Calculated properties

Crystal, Symmetry, Functional, Remark, Calculated Eg [eV], experiment
Sr₂Zr₇O₁₆, "R3̄, #148", HSE, -, 5.67, -
Bi₄SiTe₇, "P3̄m1, #164", HSE, without spin-orbit coupling, 0.97, -
Sb₂TeSe₂, "C2/m, #12", HSE, -, 0.69, -
AlSe, P63/mmc, HSE, -, 1.91, -
Rb₄TeO₅, "I4, #79", TASK, -, 3.25, -
ZnGaPS, "R3m, #160", an optimally tuned hybrid with spin-orbit coupling, -, 2.97, -
zinc perrhenate, "P3̄m1, #164", vdW-DF3-opt2, -, 3.99, -
wurtzite MgTe, P63mc, HSE, -, 3.36, "band gap 3.49 eV (β, wurtzite, direct)"
Ra₂BaO₃, "P3̄m1, #164", HSE, -, 3.18, -
Mg₂SbN₃, "C2/m, #12", HSE, -, 3.61, -
Ca₄SiAs, "P4/mmm, #123", r2SCAN+rVV10, -, 0.00, -
CsYHgSe₃, "Cmcm, #63", HSE, -, 2.36, "band gap 2.54 eV (single crystal, (001) face, single-crystal optical absorption)"
AgCuMgSiTe4, I-4, r2SCAN+rVV10, -, 1.00, -
ScPd₃Sn, "Cmcm, #63", r²SCAN, -, 0.00, -
TlCuTiS₃, "Cmc2₁, #36", HSE, -, 1.27, -
ThMn₂Si₂, "I4/mmm, #139", r²SCAN, -, 0.00, -
Y3Mg2Os, Cmmm, r²SCAN, -, 0.00, -
CdAlSbTe, "R3m, #160", HSE, -, 1.68, -
CaTi₂SnO₆, "Amm2, #38", HSE, -, 2.99, -
Zn2As2O7, C2/m, an optimally tuned hybrid with spin-orbit coupling, -, 5.31, -
BiCuPdS₃, "P2₁2₁2₁, #19", HSE, -, 1.33, -
SrCaPb, Pnma, HSE, -, 0.64, -
CuAlGeS₄, "I4̄, #82", DD-r2SCANH with spin-orbit coupling, -, 3.36, -
Li₅NbO₅, "C2/m, #12", r2SCANh, -, 4.47, -